{"compound": "B1-phase AlN with Yb occupying 16.7% of cation sites", "system": "fully relaxed, single Al₄₀Yb₈N₄₈ SQS", "method": "r2SCAN+rVV10", "remark": "not checked against measurements", "a-axis lattice parameter [Å]": 4.200}
{"compound": "perovskite SrTiO3 with 1 Ba for Sr in 4 formula units", "system": "(111) film clamped to the lattice of SrRuO3, space group Pm, pseudocubic axes a ≤ b ≤ c", "method": "LDA", "remark": "not checked against measurements; for one orientation of the dopants; its symmetry isn't settled", "cell length a [Å]": 3.870, "unit-cell dimension b [Å]": 3.874, "c lattice parameter [Å]": 3.874, "cell volume per formula unit [Å3]": 58.07, "mean angle subtended at a shared anion by adjacent octahedral cations [degrees]": 176.4, "largest departure of a unit-cell angle from 90° [degrees]": 0.3}
{"compound": "ZrO₂, polar orthorhombic phase (Pca21)", "system": "(001) growth plane, -2% biaxial strain", "method": "r2SCAN+rVV10", "remark": "not checked against measurements", "a-axis lattice parameter [Å]": 5.165, "cell length b [Å]": 4.960, "c-axis lattice constant [Å]": 5.152}
{"compound": "CrB-type TaB", "system": "c < a < b setting", "observed": "a = 3.275, b = 8.66, c = 3.153 Å (on the paper's own axes)", "method": "r²SCAN", "a-axis length [Å]": 3.277, "unit cell dimension b [Å]": 8.683, "c lattice constant [Å]": 3.155}